DFT results

Formula  Space group  Case  Method  Remark  Result  measured
C2BiO3  #12  (100)-plane biaxial strain: -2.4%, cell clamped out of plane  rVV10  -  energy relative to the unstrained structure 9.538 meV per atom; mean in-plane stress (negative in compression) -4.736 GPa  -
Cd3Al3SbAs2Se3  #8  -  HSE06  -  theoretical band gap E_g 1.78 eV  -
SrZrAs2O8  #12  -  HSE06  -  formation energy from the elements -2.28 eV atom⁻¹  -
TiIrRhIn  #119  -  WC  -  mean density of states in a window of roughly ±0.2 eV centred on E_F 0.306 states/eV per atom; mean Fermi speed 6.087 10⁵ m/s  -
MgZn2Se3  I-4m2  -2% biaxial strain in the (001) plane  r²SCAN  -  average lattice thermal conductivity at room temperature 13.75 W/m·K; κ_lat ⊥ c at room temperature 15.24 W/m·K; lattice thermal conductivity (κ_xx + κ_yy + κ_zz)/3 at room temperature with one isotope per element 14.46 W/m·K  unstrained MgZn2Se3 (alloy, P63mc): thermal conductivity 2.287 W/(m K) (295 K, photopyroelectric calorimetry)
ordered CsPbI2Cl0.5Br0.5  #38  -  r²SCAN+SOC  doubtful: the cell and its end members may not have kept one structure  energy relative to the composition-weighted average of Cs2Pb2Cl5Br and Cs2Pb2I5Br in their Amm2 forms 6.500 meV per atom  -
NaInO2  R3m  -  HSE06  -  formation energy from the elements -1.66 eV atom⁻¹  -
IrSn2  #225  -  revTPSS  -  mean density of states in a window of roughly ±0.4 eV centred on E_F 0.440 states/eV per atom  -
Pb3CdTeS3  #47  -  r²SCAN  -  frequency of the highest optical mode at Γ in the computed cell 218.1 cm⁻¹  -
ScInSe3  #11  -  rev-vdW-DF2  -  formation energy from the elements -1.13 eV atom⁻¹  -
ordered FrBa0.5Sr0.5F3  #225  +1% biaxial strain parallel to (111)  r²SCAN  -  atomic volume 24.1 Å³ per atom  -
BaAlIn2Ge  #44  -  PET-OMat-S (machine-learned potential)  without LO-TO splitting  highest-frequency Γ mode without LO–TO splitting 194 cm⁻¹  -
InPdCu2Sn8  I4/mmm  -  MACE-MPA-0 (machine-learned potential)  -  minimum optical phonon frequency ω_min at the Γ point (imaginary modes negative) 42.40 cm⁻¹  -
Sr2SbSnP  #11  -  PET-MAD-S 1.6 (machine-learned potential)  -  minimum optical phonon frequency ω_min at the Γ point (imaginary modes negative) 42.90 cm⁻¹; average lattice thermal conductivity at room temperature 1.629 W/m·K; lattice thermal conductivity (κ_xx + κ_yy + κ_zz)/3 at room temperature with one isotope per element 1.634 W/m·K  -
V4MoAl  P4/mmm  -  PBEsol  -  formation energy from the elements -0.12 eV atom⁻¹  -
BaS3 (barium trisulfide)  #113  +1.5% biaxial strain parallel to (001)  HSE06  -  strain along the (001) plane normal -0.854 %  -
Cd2HgS3  #115  -  PBEsol  -  minimum optical phonon frequency ω_min at the Γ point (imaginary modes negative) 25.11 cm⁻¹; average lattice thermal conductivity at room temperature 2.156 W/m·K; κ_lat ⊥ c at room temperature 2.611 W/m·K; lattice thermal conductivity (κ_xx + κ_yy + κ_zz)/3 at room temperature with one isotope per element 2.193 W/m·K  -
TiNb3Ru  #160  -  rev-vdW-DF2  -  mean density of states in a window of roughly ±0.4 eV centred on E_F 0.922 states/eV per atom; energy relative to the composition-weighted average of Ti4Ru and Nb4Ru in their R-3m forms 22.58 meV per atom  -
PdNiTe4  #10  +2.25% shear, axes [001] and [010]  HSE06+D3(BJ)  -  minimum optical phonon frequency ω_min at the Γ point (imaginary modes negative) 72.64 cm⁻¹  -
Ge3Si2C  #119  under 5 GPa pressure  GFN1-xTB (tight binding)  -  atomic volume 18.8 Å³ per atom  -
Zr2PtPdSi2  #187  -  PET-OMAD-S (machine-learned potential)  -  atomic volume 16.8 Å³ per atom  -
Hf2Ti2CN3  #65  -  PBEsol  -  mean density of states in a window of roughly ±0.2 eV centred on E_F 0.334 states/eV per atom; Hill shear modulus 187.9 GPa; Young's modulus E in the Hill approximation 458.6 GPa; Poisson's ratio (Hill) 0.220; longitudinal wave speed c_L in a polycrystal 7.294 km s⁻¹; isotropic aggregate V_S 4.368 km s⁻¹  -
TeO3 (tellurium trioxide)  #167  -  r²SCAN  -  bulk modulus 115 GPa  -
Hf5ZrO6  P-6  +4.5% shear strain between [1-100] and [0001]  HISS  doubtful  theoretical band gap E_g 0.29 eV  -